DFT results

compound, symmetry, case, method, remark, result, lab value
tetragonal Bi₂Ba₅OSe, "P4/mmm, no. 123", -, HSE, -, volume per atom 37.9 Å^3/atom, -
orthorhombic barium silicide, -, at 4 GPa, PET-OMat-S (machine-learned potential), -, volume per atom 26.5 Å^3/atom, BaSi2 (Pnma) at ambient pressure: volume = 29.03 Å³/atom (diffraction)
monoclinic Bi₂SbS₂, "C2/m, no. 12", -, r²SCAN, -, enthalpy of formation -0.25 eV/atom, -
hexagonal GaTi₃N₂, "P6₃/mmc, no. 194", at 10 GPa, HISS, -, density of states N(E) averaged over approximately E_F ± 0.4 eV 0.357 states/eV per atom, -
monoclinic Mg₂CsI₅, "C2, no. 5", -, GGA-PBEsol, -, mean electronic dielectric constant ε_∞ 3.491; directionally averaged long-wavelength refractive index 1.869, -
cubic Ca₃GeO₅, "P-43m, no. 215", biaxially strained by -1.5% in the (001) plane, r²SCAN, doubtful, harmonic average of the effective mass of holes over crystal directions 1.989 m0, -
Ca2RuBiO6, C2/m, -, MS-B86bl, -, density of states N(E) averaged over approximately E_F ± 0.2 eV 0.056 states/eV per atom; spin polarisation of the electronic states near the Fermi level 73.97 %; max. atomic spin moment m_s 1.997 Bohr magnetons, -
Ru3Co3Ni2, Immm, on the lattice of Fe3Co3Ni2, HSE, -, density of states N(E) averaged over approximately E_F ± 0.2 eV 0.356 states/eV per atom; spin polarisation of the electronic states near the Fermi level -39.34 %; max. atomic spin moment m_s 2.343 Bohr magnetons, -